marcasite RuP2, under uniaxial strain of +1% in the [100] direction; DFT-r2SCAN (remark: without LO-TO splitting); ω_max(Γ) 503 1/cm
ordered In0.25Ga0.75As (space group Amm2), +1.5% biaxial strain parallel to (001); DFT-r2SCAN (remark: without LO-TO splitting); ω_max(Γ) 250 1/cm
potassium lanthanum ruthenium oxide (KLaRu2O6) (space group Amm2), +4.5% biaxial strain parallel to (001); MACE-MPA-0+D3(BJ) (machine-learned potential) (remark: without LO-TO splitting); ω_max(Γ) 504 1/cm
Ga2NbSbO8 (space group Cm); MACE-MPA-0 (machine-learned potential) (remark: without LO-TO splitting); ω_max(Γ) 882 1/cm
TlNa2 intermetallic (space group P6/mmm); PET-OMAD-S (machine-learned potential) (remark: without LO-TO splitting); ω_max(Γ) 163 1/cm
TaW7 intermetallic (space group P2/m); PET-OMat-S (machine-learned potential) (remark: without LO-TO splitting); ω_max(Γ) 213 1/cm
ordered Sb2S1.5Te1.5 (space group R3m); MACE-MPA-0+D3(BJ) (machine-learned potential) (remark: without LO-TO splitting); ω_max(Γ) 256 1/cm
titanium oxide (TiO2) (space group Fd-3m), +2.25% biaxial strain parallel to (001); DFT (LDA) (remark: without LO-TO splitting); ω_max(Γ) 996 1/cm [experiment: unstrained TiO2 (rutile, P42/mnm): highest zone-centre phonon = 826 cm⁻¹ (Raman)]
Hf3S5Se, two-dimensional crystal, under an in-plane biaxial strain of +1.5%; DFT-r2SCAN (remark: without LO-TO splitting); ω_max(Γ) 315 1/cm
C (space group Fd-3m), +3.6% biaxial strain in the (001) plane, other dimensions held; DFT-PBEsol (remark: without LO-TO splitting); ω_max(Γ) 1238 1/cm [experiment: unstrained C (diamond, Fd-3m): highest zone-centre phonon = 1332 cm⁻¹ (single crystal, T2g, Raman)]
magnesium sulfide (MgS) (space group P3m1), +2% biaxial strain parallel to (0001); DFT-PBE (remark: without LO-TO splitting); ω_max(Γ) 398 1/cm [experiment: unstrained MgS (Fm-3m): highest zone-centre phonon = 240 cm⁻¹ (infrared spectroscopy)]
Fe2CoMn intermetallic (space group P4/mmm); PET-OMat-S (machine-learned potential) (remark: without LO-TO splitting); ω_max(Γ) 267 1/cm
Ag4OI2 (space group I4/mmm), in the unit cell of Na4OI2; DFT-PBEsol (remark: without LO-TO splitting); ω_max(Γ) 292 1/cm
tungsten sulfide (WS2) (space group P63/mmc), +3.6% biaxial strain parallel to (0001), zero out-of-plane strain; PBE+D3(BJ) (remark: without LO-TO splitting); ω_max(Γ) 420 1/cm [experiment: unstrained WS2 (P63/mmc): highest zone-centre phonon = 438.3 cm⁻¹ (powder, 300 K, infrared reflectance)]
tetragonal perovskite PbTiO3, +0.5% biaxial strain parallel to (001); DFT-PBE (remark: without LO-TO splitting); ω_max(Γ) 748 1/cm [experiment: unstrained PbTiO3 (tetragonal, P4mm): highest zone-centre phonon = 794 cm⁻¹ (single crystal, A1(LO3) mode, Raman)]
tantalum tungsten arsenide (TaWAs2) (space group Pmm2), -1.2% biaxial strain parallel to (100); PET-OMat-S (machine-learned potential) (remark: without LO-TO splitting); ω_max(Γ) 269 1/cm
zinc-blende CdTe (space group F-43m), +0.75% biaxial strain in the (001) plane; DFT (LDA) (remark: without LO-TO splitting); ω_max(Γ) 150 1/cm [experiment: unstrained CdTe (F-43m): highest zone-centre phonon = 141 cm⁻¹ (Raman scattering)]
rock-salt TaC, under uniaxial strain of -1.5% in the [001] direction; DFT-PBE (remark: without LO-TO splitting); ω_max(Γ) 599 1/cm
ordered Al1.5Ga0.5S3 (space group R3), under uniaxial strain of +0.75% in the [0001] direction; DFT-PBE (remark: without LO-TO splitting); ω_max(Γ) 381 1/cm
GaB2N2Sb (space group P3m1); PET-OMAD-S (machine-learned potential) (remark: without LO-TO splitting); ω_max(Γ) 1066 1/cm
MoWS2Te2 (space group P-6m2); MACE-MPA-0+D3(BJ) (machine-learned potential) (remark: without LO-TO splitting); ω_max(Γ) 404 1/cm
Al4P2BiSb (space group Pmm2), under uniaxial strain of -2.4% in the [010] direction; DFT-PBEsol (remark: without LO-TO splitting); ω_max(Γ) 391 1/cm
hafnium tantalum vanadium nitride (HfTa2V4N7) (space group C2/m); SevenNet-0 (machine-learned potential) (remark: without LO-TO splitting); ω_max(Γ) 538 1/cm
Ga2SeS (space group P-6m2); PBE+D3(BJ) (remark: without LO-TO splitting); ω_max(Γ) 341 1/cm [experiment: GaSe0.5S0.5 (alloy, layered hexagonal, P63/mmc): highest zone-centre phonon = 340 cm⁻¹ (Raman spectroscopy)]